Calculated properties

When Ca₇BaBr₈F₈ in No. 25 is calculated with vdW-DF3-opt2, the magnetization M is 0.00 μB/atom.

When Al₂BaTeI₆ in No. 1 is calculated with r2SCAN, the pressure derivative of the average refractive index (dn/dP) is 131.13 10⁻³ per GPa, the max. stress optical coefficient (SOC) is 50.33 per TPa, the highest AO figure of merit for longitudinal acoustic waves is 313.64 10⁻¹⁵ s³/kg and the Brillouin figure (n⁷p²/ρv)_max is 1190.3 10⁻⁹ m² s/kg.

We ran r2SCAN on AlCuTi in No. 74 and found that its calculated bandgap energy is 0.00 eV.

We ran PBEsol on Al₅NiZr in No. 123 and found that its density ρ is 4.23 g/cm3 and its D(EF) is 0.37 per eV per atom.

When MoLi₃NaO₅ in No. 9 is calculated with HSE06, the calculated bandgap energy is 4.44 eV.

When SrHgCl4 in I-42m is calculated with HSE06, the calculated smallest valence-to-conduction band separation at the same k-point is 3.71 eV.

We ran r2SCAN+rVV10 on TeO₂ in No. 14 and found that its volume per atom is 15.3 Å^3/atom. In experiments on TeO2 (P41212), the volume is 14.70 Å³/atom (diffraction).

When PbRb₂F₆ in No. 164 is calculated with r2SCAN, the density ρ is 5.20 g/cm3, the E_hull (compound itself excluded from the hull) is -56 meV per atom and the E_coh is 3.70 eV/atom.

When tsumoite (BiTe) is calculated with vdW-DF-cx, the density ρ is 8.24 g/cm3, the E_hull (compound itself excluded from the hull) is 7 meV per atom and the D(EF) is 0.02 per eV per atom. Experimentally, BiTe (P-3m1) has a density of 8.23 g/cm³ (tsumoite).

We ran r2SCAN on TlKRb₂F₆ in No. 225 and found that its magnetization M is 0.00 μB/atom.

When PtNa₂F₆ in No. 150 is calculated with r2SCAN, the density ρ is 4.62 g/cm3, the E_hull (compound itself excluded from the hull) is -164 meV per atom and the E_coh is 3.76 eV/atom.

We ran r2SCAN on Bi₂O₂BrCl₃ in No. 8 and found that its density ρ is 5.78 g/cm3, its E_hull (compound itself excluded from the hull) is 26 meV per atom and its E_coh is 2.99 eV/atom.

We ran r2SCAN+D4 on IO2F in P212121 and found that its ΔEf is -0.72 eV/atom.

When SbIO₆ in No. 201 is calculated with r2SCAN+rVV10, the volume per atom is 12.1 Å^3/atom.

We ran r2SCAN on ZnPt₂Li₂Ge₂ in No. 25 and found that its density ρ is 9.61 g/cm3, its E_hull (compound itself excluded from the hull) is 47 meV per atom, its E_coh is 3.94 eV/atom and its D(EF) is 0.35 per eV per atom.

When Bi₂PdZr₃Hf₃ in No. 189 is calculated with r2SCAN, the magnetization M is 0.00 μB/atom.

When HgLi₂Cl₄ in No. 121 is calculated with r2SCAN, the high-frequency relative permittivity is 2.98.

We ran r2SCAN+rVV10 on Ti₇C₄O₄ in No. 156 and found that its volume per atom is 10.3 Å^3/atom.

When ZnNa₂GeS₄ in No. 5 is calculated with PBEsol, the volume per atom is 22.3 Å^3/atom.

We ran a relaxation time of 10 fs in r2SCAN with spin-orbit coupling on Zr₃I₂Br₄ in No. 8 (temperature: 300, doping: 20) and found that its n-type PF_max (300 K, τ = 10 fs) is 17.4 μW/(cm K²) and its peak thermoelectric power factor (PF) for holes at 300 K with a constant relaxation time of 10 fs is 9.6 μW/(cm K²).

When CoVP in No. 62 is calculated with r2SCAN, the volume per atom is 11.4 Å^3/atom.

We ran r2SCAN on TaScC₂ in No. 166 and found that its width of the hyperbolic energy window is 0.00 eV, its C* is 3, its CIELAB lightness is 72, its a* (+ red, − green) is 0.00, its colour coordinate b* is 3 and its minimum plasma energy over polarizations is 3.56 eV.

When Cd₂SrAs₂ in No. 164 is calculated with HSE06, the calculated smallest valence-to-conduction band separation at the same k-point is 0.93 eV.

We ran HSE06 on W₂ZnO₅Cl₄ in No. 119 and found that its calculated bandgap energy is 1.45 eV.